Computed values

r²SCAN run on Ba2PuNbO6 [C2/m] finished: formation energy from the elements = -3.25 eV atom⁻¹
r²SCAN run on Mg2Ni3GaH2 [P4/mmm] finished: D_calc = 5.70 g/cm3, energy of cohesion = 3.34 eV atom⁻¹, DOS(E_F) = 0.294 per eV per atom
r²SCAN run on LaFe4P12 [Im-3] finished: magnetization M = 0.00 μB per atom
GGA-PBE run on Gd3Mg4Ag2 [P-6] finished: formation energy from the elements = -0.19 eV atom⁻¹
r2SCAN+rVV10 run on Cs2InIO6 [Fm-3m] finished: mean atomic volume = 14.6 Å3/atom
r2SCAN+rVV10 run on CuMn2O4 [Imma] finished: magnetization M = 1.00 μB per atom
GGA-PBE run on TiTa2Os5 [P4/mmm] finished: D_calc = 18.32 g/cm3, E_compound − E_competing phases = 218 meV atom⁻¹, energy of cohesion = 8.04 eV atom⁻¹, DOS(E_F) = 1.16 per eV per atom
diffusion Monte Carlo on cohesion (with LDA's fixed nodes, against r2SCAN+rVV10) run on Sc2CBr2 [P-3m1] finished: DMC correction to E_coh = -0.19 eV atom⁻¹
GGA-PBE run on LiSrAlP2 [P21/c] finished: theoretical band gap = 1.36 eV
r²SCAN run on PaNi2B2 [I4/mmm] finished: D_calc = 10.54 g/cm3, E_compound − E_competing phases = 103 meV atom⁻¹, energy of cohesion = 6.06 eV atom⁻¹, DOS(E_F) = 0.66 per eV per atom
HSE run on SiO2 [P3121] finished: theoretical direct gap E_g^dir = 7.77 eV [experiment: SiO2 (P42/mnm): optical gap 8.75 eV (single crystal, 290 K, optical absorption threshold)]
HSEsol run on Cu2SiH2S4 [Fmm2] finished: magnetization M = 0.00 μB per atom